DFT results

We ran DFT (PBEsol) on monoclinic Na2Li2HfO4 [#12] (remark: doubtful) and found that its hole mass (harmonic mean over directions) is 1.327 m_e. We ran HSE06+D3(BJ) on 2H-WSe2 and found that its theoretical band gap is 1.49 eV. When WSe2 (P63/mmc) is measured, the band gap is 1.2 eV (2H).